Li₂SiWO₆ [R3]
functional: DFT-r2SCAN
remark: doubtful: two programs disagree under PBEsol
hole mass (harmonic mean over directions): 3.049 m_e

HfSrS₃ [I4/mcm]
functional: DFT-r2SCAN
hole mass (harmonic mean over directions): 0.350 m_e

2H-WSe₂, [11-20]–[1-100] shear strain: +1.12%
functional: TASK
hole mass (harmonic mean over directions): 0.784 m_e
observed: WSe2 (monolayer, P63/mmc): hole mass = 0.45 m_e (monolayer, temperature dependence of Shubnikov-de Haas oscillation amplitude)

Mg₅CaAs₄ [P-3m1]
functional: DFT-r2SCAN
hole mass (harmonic mean over directions): 0.269 m_e

In₂LiTe₃I [Cm]
functional: DFT-r2SCAN
remark: doubtful
hole mass (harmonic mean over directions): 0.509 m_e

Cs2NaGaBr6 [Fm-3m], on the lattice of Cs2NaInBr6
functional: WC
remark: doubtful
hole mass (harmonic mean over directions): 1.330 m_e

C₃H₅AuClN [P2₁/m]
functional: DFT (LDA)
hole mass (harmonic mean over directions): 4.203 m_e

Mg2AgAlTe4 [I-42m]
functional: DFT (LDA)
hole mass (harmonic mean over directions): 0.369 m_e

ordered Cd₀.₂₅Zn₀.₇₅Se₀.₁₂₅S₀.₁₂₅Te₀.₇₅ [Cm]
functional: DFT-r2SCAN
hole mass (harmonic mean over directions): 0.246 m_e

KFr₃Br₄ [Cmmm]
functional: v2-sregTM
remark: doubtful
hole mass (harmonic mean over directions): 1.537 m_e

ordered Hf₀.₅Ti₀.₅NiSi [R3m], ε_biax = -1.5% in the (0001) plane, all other strains zero
functional: TM
hole mass (harmonic mean over directions): 0.906 m_e
energy relative to the unstrained cell: 10.14 meV/atom
mean in-plane stress, positive in tension: -6.729 GPa

Au₃LiNa₂C₆ [R32]
functional: DFT-r2SCAN
hole mass (harmonic mean over directions): 0.856 m_e
median energy of the optical transitions: 5.020 eV

Pb3MoO6 [C2/m], -3% biaxial strain in the (001) plane, other dimensions held
functional: DFT-r2SCAN
hole mass (harmonic mean over directions): 0.535 m_e
median energy of the optical transitions: 4.466 eV
energy relative to the unstrained cell: 20.54 meV/atom
mean in-plane stress, positive in tension: -7.094 GPa

wurtz-stannite GaCd₂AgS₄, (001) in-plane biaxial strain of -4.5%
functional: GLLB-SC
hole mass (harmonic mean over directions): 0.518 m_e

PdPtSe2O6 [P-1], -3% uniaxial strain along [001]
functional: r²SCAN+rVV10
hole mass (harmonic mean over directions): 1.932 m_e

TaSr₂NO₃ [Immm], at 8 GPa
functional: BEEF-vdW
hole mass (harmonic mean over directions): 0.356 m_e

Al₄BP₅ [R3m]
functional: vdW-DF2
hole mass (harmonic mean over directions): 0.323 m_e

Sc₂Zn₂S₂Se₃ [P-3m1]
functional: SCAN+rVV10
hole mass (harmonic mean over directions): 0.699 m_e

TiSrN₂O₈ [C2/c]
functional: DFT-PBEsol
hole mass (harmonic mean over directions): 1.520 m_e

Sn₂SrRb₂Te₄ [C2/m]
functional: DFT-PBEsol
remark: doubtful
hole mass (harmonic mean over directions): 0.598 m_e

Mg₄KPAs₂ [P4/mmm], at 4 GPa
functional: DFT-r2SCAN
remark: doubtful
hole mass (harmonic mean over directions): 0.570 m_e

HfO₂ [Pbcn]
functional: DFT-HSE06
remark: doubtful
hole mass (harmonic mean over directions): 3.276 m_e

La2Zr2O7 [Fd-3m], -1% biaxial strain in the (001) plane
functional: DFT-r2SCAN
remark: doubtful
hole mass (harmonic mean over directions): 0.833 m_e

SrIn2O4 [Ama2]
functional: DFT-PBEsol
hole mass (harmonic mean over directions): 1.147 m_e

AgAlO2 [P63/mmc], +1.2% shear strain between [11-20] and [1-100]
functional: WC
remark: doubtful
hole mass (harmonic mean over directions): 2.664 m_e

H6FeO3F3 [R3m]
functional: DFT-r2SCAN
remark: not the ground state
hole mass (harmonic mean over directions): 3.134 m_e
largest spin moment on one atom: 4.265 μB
median energy of the optical transitions: 11.74 eV

SnSr₂O₄ [P4₂/ncm], (001) in-plane biaxial strain of +2.4%
functional: DFT-PBEsol
hole mass (harmonic mean over directions): 6.960 m_e
energy relative to the unstrained cell: 8.461 meV/atom
mean in-plane stress, positive in tension: 3.865 GPa

C4H4O2 [P21]
functional: rVV10
remark: doubtful
hole mass (harmonic mean over directions): 3.204 m_e

La2PbI2 [R-3m]
functional: PBEsol+D3(BJ)
remark: doubtful: the gap is so narrow that the bands may be inverted
hole mass (harmonic mean over directions): 0.581 m_e

SbAs₃Se₆ [P2₁/m], uniaxial strain ∥ [100]: -0.8%
functional: r²SCAN+D3(BJ)
hole mass (harmonic mean over directions): 0.486 m_e
energy relative to the unstrained cell: 0.157 meV/atom
uniaxial stress, positive in tension: -0.234 GPa

ordered Sr₅N₂Se₀.₅S₁.₅ [P1], (010) in-plane biaxial strain of -2%
functional: DFT-r2SCAN
hole mass (harmonic mean over directions): 1.870 m_e
energy relative to the unstrained cell: 7.000 meV/atom
mean in-plane stress, positive in tension: -2.246 GPa

Li2HCl [R-3m], +1% biaxial strain in the (0001) plane
functional: vdW-DF-cx
hole mass (harmonic mean over directions): 0.843 m_e
energy relative to the unstrained cell: 0.604 meV/atom
mean in-plane stress, positive in tension: 0.812 GPa